First-principles data

Crystal; Space group; System; Functional; Remark; Result; expt.
ordered GaSi₀.₅Ge₀.₅O₃; P31m; -; TPSS; -; hole mass (harmonic mean over directions) 1.001 m_e; -
TiVMn₂S₈; P1̄; P-1 order with 67% unlike pairs; r2SCAN+rVV10; -; volume 18 Å³ per atom; -
Hg₃SeTe₂; Cc; -; SCAN+rVV10; doubtful: it includes the strain energy of another functional's geometry; formation energy -0.1 eV per atom; -
AlB₄N₅; I4̄; +1.5% uniaxial strain along [001]; DD-r2SCANH; -; calculated smallest direct gap 6.774 eV; -
Sc2InAl2N5; P-1; -; DFT (PBEsol); -; formation energy -1.2 eV per atom; -
PdB; I4₁/amd; -; MACE-MPA-0 (machine-learned potential); -; formation energy 0.0 eV per atom; -
Na₃TaF₈ (sodium octafluorotantalate); C2/c; at 2 GPa; r2SCAN meta-GGA; -; volume 12 Å³ per atom; Na3TaF8 (C2/c) at ambient pressure: volume = 12.42 Å³/atom (diffraction)
Ag₅Pd₃Al; Imm2; +2.4% biaxial strain in the (010) plane, other dimensions held; r2SCAN meta-GGA; -; "mean distance to the nearest neighbour 2.764 Å; shortest distance from Al to its first shell of neighbours 2.679 Å; longest distance from Al to its first shell of neighbours 2.972 Å"; -
Ba2PBr; R-3m; -; r2SCAN meta-GGA; -; "shear modulus (Hill average) 16.70 GPa; Young's modulus (Hill average) 42.09 GPa; elastic constant C11 55.90 GPa; elastic constant C12 17.44 GPa; elastic constant C13 19.51 GPa"; -
SmCuO3; Pm-3m; -; PBEsol+SOC; -; magnetic moment 1.0 μB per atom; -
Sn₄Si₉C; Cm; -0.8% uniaxial strain along [001]; DFT (PBEsol); -; volume 21 Å³ per atom; -
Fe₆CoSi₇; P4/mmm; -; DFT (PBEsol); -; bulk modulus 251 GPa; -
C (carbon); R3̄m; -1% uniaxial strain along [0001]; GFN1-xTB (tight binding); -; volume 9 Å³ per atom; unstrained C (Fd-3m): volume = 5.67 Å³/atom (323 K, diffraction)
BaLi2Pd; Cmcm; -; PET-OMat-S (machine-learned potential); -; formation energy -0.3 eV per atom; -
ordered Mo₀.₅W₀.₅O₃; P4mm; -2.4% uniaxial strain along [110]; r2SCAN meta-GGA; -; mean transverse strain 0.729 %; -
Ni₇Ga; I4/mmm; on the lattice of Fe7Ga; DFT (PBEsol); -; magnetic moment 0.3 μB per atom; -